{"compound": "FeRuSnZr", "space_group": "F4̄3m, No. 216", "method": "DFT-HSE06", "theoretical smallest direct gap [eV]": 1.296}
{"compound": "pyrite-type N₂Sn", "system": "(001)-oriented surface, 12.7 Å film", "method": "HSE12s", "theoretical smallest direct gap [eV]": 1.632}
{"compound": "BrCuINa", "space_group": "P3m1, No. 156", "system": "(112̄0)-oriented surface, 6.5 Å film", "method": "HISS", "theoretical smallest direct gap [eV]": 4.468}
{"compound": "Cd6SSe5", "space_group": "P31m", "system": "(10-10) surface, 12.8 Å film", "method": "DFT-HSE06", "theoretical smallest direct gap [eV]": 2.219}
{"compound": "CaO₃Ru", "space_group": "R3̄c, No. 167", "system": "(112̄0)-oriented surface, 5.5 Å film", "method": "DFT-HSE06", "remark": "doubtful: the run may have ended in a false, metastable or unconverged electronic or spin state", "theoretical smallest direct gap [eV]": 1.523, "largest spin moment on one atom [μB]": 0.035}
{"compound": "Na2PtS2", "space_group": "Immm", "method": "DFT-HSE06", "theoretical smallest direct gap [eV]": 2.667}
{"compound": "AlCNSi", "space_group": "P3m1, No. 156", "system": "(112̄0)-oriented surface, 7.7 Å film", "method": "HSEsol", "theoretical smallest direct gap [eV]": 3.054}
{"compound": "Ga₂SeTe", "space_group": "C2/m, No. 12", "system": "2D form, 2 layers", "experimental value": "GaTe0.5Se0.5 (alloy, monoclinic, C2/m): band gap = 1.8 eV (nanostructure, photoluminescence)", "method": "HSE06+D3(BJ)", "theoretical smallest direct gap [eV]": 1.915, "hole mass (harmonic mean over directions) [m_e]": 2.050}
{"compound": "CuLaO₃", "space_group": "Ama2, No. 40", "method": "DFT-HSE06", "theoretical smallest direct gap [eV]": 2.708}
{"compound": "AuLaS₂", "space_group": "Pmma, No. 51", "method": "HISS", "theoretical smallest direct gap [eV]": 1.541, "hole mass (harmonic mean over directions) [m_e]": 0.465}
{"compound": "In₄P₃Sb", "space_group": "R3m, No. 160", "system": "(112̄0)-oriented surface, 8.5 Å film", "method": "DFT-HSE06", "theoretical smallest direct gap [eV]": 1.659}
{"compound": "BaBi₂Mg₂", "space_group": "I4/mmm, No. 139", "system": "(101)-oriented surface, 17.6 Å film", "method": "DFT-HSE06", "theoretical smallest direct gap [eV]": 1.075}